Simulation summary

* ScCu3In2O6 in C2/m, +2.4% biaxial strain in the (001) plane: DFT-PBEsol cell parameter a 17.47 Å, b-axis length 3.353 Å, unit cell dimension c 5.963 Å, theoretical density 5.632 g cm⁻³, average nearest-neighbour interatomic distance 1.907 Å, minimum distance from Cu to its nearest neighbors 1.813 Å
* C3 Pb2 Si3 Sn2 in R3m, 16 GPa: DFT (LDA) electronic density of states near the Fermi level (within about 0.2 eV) 0.281 states/eV per atom
* Ag2PbO2 in C2/c: SCAN electron effective mass 0.49 mₑ
* Mo1 O6 Se1 in P4/mmm: DFT-PBE E_form -0.88 eV atom⁻¹
* molybdenum: LAK electronic density of states near the Fermi level (within about 0.2 eV) 0.533 states/eV per atom, average vF 8.226 10⁵ m/s
* Cl4 Cu1 Mg1, two-dimensional crystal: DFT-PBE average nearest-neighbour interatomic distance 2.419 Å, distance between the outermost atomic planes 2.766 Å, cell parameter a 3.663 Å, b-axis length 6.125 Å, average of the 6 shortest interatomic distances from the Cu site 2.469 Å
* ordered Sc0.875In0.125N in P2/m: HSEsol theoretical band-gap energy 1.36 eV
* Hf4 W3 in Imm2, using the Hf4Nb3 cell parameters: DFT (LDA) electronic density of states near the Fermi level (within about 0.2 eV) 1.125 states/eV per atom
* epsilon-indium(II) selenide: PBE+D3(BJ) shear modulus (VRH average) 14.43 GPa, modulus of elasticity (Hill average) 36.69 GPa, c11 61.66 GPa, c12 22.36 GPa, c13 13.44 GPa
* Ge1 Ir3 Ni1 Si3 in Pm: revTPSS electronic density of states near the Fermi level (within about 0.2 eV) 0.255 states/eV per atom
* Cu1 F4 Mg1 in Cmmm: SevenNet-l3i5 (machine-learned potential) E_form -2.53 eV atom⁻¹
* β-germanium(IV) nitride: r²SCAN+D3(BJ) theoretical Eg (direct) 2.417 eV
* Zr2TiGeO8 in Cm, at 20 GPa: DFT-r2SCAN (remark: doubtful) electron effective mass 1.84 mₑ
* ErP2 in P6/mmm: DFT-PBEsol theoretical density 7.152 g cm⁻³, average nearest-neighbour interatomic distance 2.571 Å, cell parameter a 4.089 Å, unit cell dimension c 3.675 Å, average of the 12 shortest interatomic distances from the Er site 2.992 Å
* Ni1 Pt1 Si2 in Pmc21, +3% shear, axes [100] and [010]: DFT-PBE theoretical band-gap energy 0.00 eV
* hexagonal InGaO3 in P63/mmc, at 6 GPa: DFT-PBEsol volumetric change -2.957 %
* VFeS2F2 in Pmm2: rev-vdW-DF2 mean atomic volume 14.4 A^3/atom
* Mo2 Ta1 in Fmmm, +0.75% (001) biaxial strain: EAM (force field) mean atomic volume 16.4 A^3/atom
* rutile GeO2 in P42/mnm, -1.2% uniaxial strain along [001]: DFT-PBEsol cell parameter a 4.445 Å, unit cell dimension c 2.852 Å, theoretical density 6.165 g cm⁻³, average nearest-neighbour interatomic distance 1.875 Å, minimum distance from O to its nearest neighbors 1.875 Å, distance from oxygen to the furthest atom in its first coordination sphere 1.926 Å [expt.: unstrained GeO2 (P42/mnm): a = 4.396 Å (298 K, X-ray powder diffraction); unstrained GeO2 (tetragonal, P42/mnm): density = 6.24 g/cm³]
* Si3C2Ge in Imm2, -1% biaxial strain in the (001) plane: DFT-r2SCAN electronic density of states near the Fermi level (within about 0.2 eV) 0.120 states/eV per atom, avg. in-plane stress (+ = tension) -2.908 GPa
* ordered In1.5Al0.5O3 in R3, +1.5% [1-100] uniaxial strain, lateral dimensions fixed: DFT-PBEsol electron effective mass 0.20 mₑ
* huntite-type LaFe3B4O12: revTPSS (remark: not the ground state; doubtful) harmonic mean of the directional hole effective masses 2.794 mₑ
* C2 Mn1 Ni1 O6 in R-3: DFT-PBE mean atomic volume 9.9 A^3/atom
* C5 Si4 V1 in Imm2: DFT-PBE electronic density of states near the Fermi level (within about 0.2 eV) 0.290 states/eV per atom, spin polarization near the Fermi level 95.79 %, maximum site-projected spin moment 1.079 μ_B
* Ge2 S5 Sc2 in P-3m1: optB88-vdW theoretical band-gap energy 1.05 eV
* Al1 N3 Sc2 in C2/c: DFT-PBEsol (remark: doubtful) electron effective mass 0.30 mₑ
* Ca2 Ge1 La1 P1 in P4mm: SevenNet-0 (machine-learned potential) (remark: doubtful: it relaxed to a cell whose proportions differ from the given one's by over 8%) mean atomic volume 33.0 A^3/atom
* Ge1 O6 Zr2 in C2: DFT-PBEsol (remark: doubtful: it includes the strain energy of another functional's geometry) E_form -2.70 eV atom⁻¹
* inverse spinel cadmium indium oxide in Imma, +1.5% (001) biaxial strain: DFT-PBEsol distance from cadmium to the furthest atom in its first coordination sphere 2.311 Å, ε⊥ (normal to the (001) plane) -2.090 %
* In1 Nb1 O6 Pb2 in P4/mmm: DFT-PBEsol theoretical Eg (direct) 1.664 eV
* Cd3 S2 Se1 in I-4m2: HSE06+D3(BJ) theoretical Eg (direct) 1.923 eV
* Sn4SSe3 in Pm, at 2 GPa: rev-vdW-DF2 harmonic mean of the directional hole effective masses 0.165 mₑ